At the r2SCAN meta-GGA level, a neutral silver antisite on the aluminum site in Ag2AlCa5 in Fmmm, #69 (supercell of 32 atoms) shows a mean outward shift of the defect site's first shell of neighbours of 0.001 Å and a largest shift of a host atom of 0.093 Å. According to r2SCAN meta-GGA, a substitutional sodium impurity at the zinc site in hexagonal SZn (substituted fraction x = 1/18) (remark: doubtful) has a net spin moment of the cell of 0.249 μB and a largest spin moment on one atom of 0.029 μB. At the DFT (PBEsol) level, the (1 0 0) surface plane of CsGeS5Ta in P-1, #2 (d_slab = 13.2 Å) shows a surface energy of 0.26 J/m². According to HSE06 hybrid DFT, a substitutional silver impurity at the mercury site in ordered Mg0.25Hg0.75Te in P-43m, #215 (substituted fraction x = 1/12) has a computed widest gap near the Fermi level of 0.746 eV and a computed gap between filled and empty levels of 0.000 eV. According to HSEsol, the (11-20) surface plane of CoFe2 in P-6m2, #187 (d_slab = 7.3 Å) has a computed band gap of 0.00 eV. At the vdW-DF3-opt1 level, the (11-20) surface plane of HgS2SeZn2 in R3m, #160 (d_slab = 9.8 Å) shows an electron affinity of 4.55 eV. According to r2SCAN+SOC, the (100) surface of AgZn2AlSe4 in I-42m (5.8 Å film) (remark: doubtful: it includes the strain energy of another functional's geometry) has a surface energy of 0.62 J/m². In the lab, V3S4 (C2/m) shows a volume of 15.62 Å³/atom (diffraction). At the r2SCAN meta-GGA level, V3S4 in C2/m (remark: not the ground state) shows a volume of 15.6 Å³ per atom. According to DFT (PBEsol), BaLa2O6Sn in P2_1/c, #14 has a bulk modulus of 103 GPa. At the DFT (PBEsol) level, V7W6 in R-3m (remark: without LO-TO splitting) shows a top optical phonon of 406 cm⁻¹. At the SCAN+rVV10 level, Hg2Se3Sn4Te3 in Pm, #6 (remark: doubtful: it includes the strain energy of another functional's geometry) shows an energy of formation of -0.24 eV per atom. According to HSE06 hybrid DFT, the (10-11) surface plane of Ir4Ni in R-3m, #166 (d_slab = 4.6 Å) has a density of states within about 0.2 eV of the Fermi level of 0.893 states/eV per atom. According to optB86b-vdW, the (1 1 0) surface plane of CoHfRhSc in F-43m, #216 (d_slab = 4.5 Å) has a density of states within about 0.2 eV of the Fermi level of 0.825 states/eV per atom and a largest spin moment on one atom of 0.000 μB. At the vdW-DF3-opt1 level, CaLa2Pd in Pnma, #62 shows a density of states within about 0.4 eV of the Fermi level of 1.134 states/eV per atom. According to vdW-DF3-opt1, a neutral scandium antisite on the indium site in Al2InN6Sc3 in Pmmm, #47 (relative to the pure elements, supercell of 48 atoms) (remark: doubtful: it includes the strain energy of another functional's geometry) has a defect formation energy of -5.06 eV. According to HSE06 hybrid DFT, a substitutional nitrogen impurity at the oxygen site (next to 2 Cd, 1 Ga and 1 In) in CdGaInO4 in Cm, #8 (substituted fraction x = 1/16) (remark: doubtful: it includes the strain energy of another functional's geometry) has a substitution energy of 4.70 eV. According to BEEF-vdW, a neutral C-on-Ge antisite (site 2 of 3) in Ge3Si6C in Imm2 (50-atom cell, from the pure elements) (remark: doubtful: it includes the strain energy of another functional's geometry) has a defect formation energy of 0.19 eV. According to DFT (PBEsol), a substitutional iodine impurity at the tellurium site in Sb3Sn4Te in Cmmm, #65 (substituted fraction x = 1/4) has a density of states within about 0.4 eV of the Fermi level of 0.475 states/eV per atom. At the DFT (PBEsol) level, a (0001) film of In3ScZr3 (≈12-Å-thick layer, indices in the ordered crystal's lattice basis) shows a lattice constant a of 8.520 Å, a mean distance to the nearest neighbour of 2.997 Å and a height between the outermost atoms of 9.988 Å. At the r2SCAN+SOC level, Hf substituting for Nb in TiNbWAl9 in Cm (1 in 5) shows a density of states within about 0.4 eV of the Fermi level of 0.233 states/eV per atom. According to r2SCAN+rVV10, the (1 0 0) surface plane of AlBaPdSi2 in I-4m2, #119 (d_slab = 8.6 Å) has a work function of 3.57 eV. At the GAM level, CdHgTe4Zn2 in Pm, #6 shows a volume of 35.2 Å³ per atom. According to optB86b-vdW, the (11-20) surface of RuRh2Pd in R-3m (8.0 Å film) has a density of states within about 0.2 eV of the Fermi level of 1.384 states/eV per atom. At the r2SCAN meta-GGA level, a substitutional germanium impurity at the arsenic site (next to 2 Ga and 2 In) in As3GaIn3Sb in Pmm2, #25 (substituted fraction x = 1/12) shows a lattice constant a of 4.300 Å, a lattice constant b of 8.653 Å, a lattice constant c of 6.117 Å, a mean distance from the doped site to its 4 nearest neighbours of 2.540 Å and a change in volume per atom of -0.177 %.